DFT results

When trigonal LiCeBe2H8 in P-3 is calculated with r²SCAN, the volume is 10 Å³ per atom.

When Ga5As3S3 in Pmm2 is calculated with r²SCAN, the volume is 23 Å³ per atom.

When triclinic C4H8N16O2 in P-1 is calculated with r²SCAN+rVV10, the volume is 9 Å³ per atom. In the lab, C4H8N16O2 (P-1) shows a volume of 9.30 Å³/atom (298 K, diffraction).

When tetragonal Ni2Si in P4/nmm is calculated with r²SCAN, the volume is 11 Å³ per atom. In experiments on Ni2Si (P63/mmc), the volume is 10.22 Å³/atom (diffraction).

We ran r²SCAN on orthorhombic YBO3 in Cmcm and found that its volume is 12 Å³ per atom.

We ran r²SCAN on La2Pd4ZnP3 in P-4m2 and found that its volume is 18 Å³ per atom.

We ran r²SCAN+rVV10 on monoclinic PbOsBr6 in C2/c and found that its volume is 29 Å³ per atom.

We ran r²SCAN on AcBeBrF4 in C2/m and found that its volume is 18 Å³ per atom.

When triclinic C12H13N2O8V in P-1 is calculated with r²SCAN+rVV10, the volume is 9 Å³ per atom.

We ran r²SCAN on YCo4Ge6 in I-42m and found that its volume is 15 Å³ per atom.

We ran r²SCAN on tetragonal Ca5Cu in P4/mmm and found that its volume is 35 Å³ per atom.

We ran r²SCAN on TiTcBe4 in F-43m and found that its volume is 10 Å³ per atom.

We ran r²SCAN on rhombohedral Sc4Ir2PdGa in R-3m and found that its volume is 17 Å³ per atom.

When TaMoNi6 in Pmm2 is calculated with r²SCAN, the volume is 12 Å³ per atom.

When orthorhombic TlIn2IO8 in Cmmm is calculated with r²SCAN, the volume is 13 Å³ per atom.

When monoclinic Cs2AgP2O7 in Cc is calculated with r²SCAN, the volume is 20 Å³ per atom.

We ran r²SCAN on cubic Ba4LaPu3O12 in Im-3m and found that its volume is 17 Å³ per atom.

We ran r²SCAN on rhombohedral Mg3Pd4Cu in R-3m and found that its volume is 15 Å³ per atom.

We ran r²SCAN+rVV10 on monoclinic K4AuICl2 in P2/m and found that its volume is 35 Å³ per atom.

When monoclinic C6H10S in C2/c is calculated with r²SCAN+rVV10, the volume is 9 Å³ per atom.

When monoclinic CrBr2Cl in C2/m is calculated with r²SCAN+U+rVV10, the volume is 26 Å³ per atom.

When triclinic C14H18O2 in P-1 is calculated with r²SCAN+rVV10, the volume is 8 Å³ per atom.

We ran r²SCAN+rVV10 on orthorhombic RbMnThSe3 in Cmcm and found that its volume is 29 Å³ per atom.

We ran r²SCAN on orthorhombic Na3Cu4S4 in Pbam and found that its volume is 18 Å³ per atom. When it is measured, the volume is 17.96 Å³/atom (diffraction).

We ran r²SCAN on Pd6SnBi in P4/mmm and found that its volume is 17 Å³ per atom.

We ran r²SCAN on tetragonal Sr3Au2Sn in P4/mmm and found that its volume is 29 Å³ per atom.

When monoclinic RbRa2IrO6 in P21/c is calculated with r²SCAN, the volume is 18 Å³ per atom.

We ran r²SCAN on tetragonal ScTiCu4Zn2 in P4/mmm and found that its volume is 14 Å³ per atom.

We ran r²SCAN on Ba2Cu4USe6 in P21/c and found that its volume is 24 Å³ per atom.

When orthorhombic C5H4INO in Pna21 is calculated with r²SCAN+rVV10, the volume is 13 Å³ per atom. In the lab, it shows a volume of 13.10 Å³/atom (100 K, diffraction).

When orthorhombic Rh5GeSi2 in Pbam is calculated with r²SCAN, the volume is 14 Å³ per atom.

When monoclinic K3Cu2PuCl9 in C2/m is calculated with r²SCAN+U+rVV10, the volume is 26 Å³ per atom.